First-principles data

Q: What does DFT-r2SCAN give for SrCaMg2Zn2Ge4 in C222, no. 21 (+1% uniaxial strain along [001])?
A: The unit-cell parameter a is 6.136 Å, the b-axis lattice constant is 11.09 Å, the c is 6.223 Å, the ρ_calc is 4.685 g/cm3, the mean NN distance is 2.738 Å and the shortest Ca–X distance (X in the first shell) is 3.319 Å.

Q: What does DFT-HSE06 give for Cu3As2O8 in P-1, no. 2 (-0.75% uniaxial strain along [100]) (remark: not the ground state)?
A: The unit-cell parameter a is 5.036 Å, the b-axis lattice constant is 5.627 Å, the c is 6.383 Å, the ρ_calc is 4.890 g/cm3, the mean NN distance is 1.736 Å and the shortest As–X distance (X in the first shell) is 1.656 Å.
In experiments on unstrained Cu3As2O8 (monoclinic, P21/c), the density is 5.16 g/cm³.

Q: What does r²SCAN+D3(BJ) give for In2Se5 in Cc, no. 9 (-3% uniaxial strain along [100])?
A: The unit-cell parameter a is 3.974 Å, the b-axis lattice constant is 15.66 Å, the c is 12.35 Å, the ρ_calc is 5.411 g/cm3, the mean NN distance is 2.497 Å and the shortest In–X distance (X in the first shell) is 2.545 Å.

Task: estimate the HSE06+D3 result for CS14 in R-3m, no. 166 (-1.5% biaxial strain in the (0001) plane).
Answer: unit-cell parameter a 10.88 Å, c 11.99 Å, ρ_calc 1.867 g/cm3, mean NN distance 1.938 Å, shortest C–X distance (X in the first shell) 1.542 Å and maximum first-shell C–neighbour separation r_max 1.542 Å
Measurements on unstrained CS14 (R-3m) find a = 10.668, c = 11.551 Å (diffraction).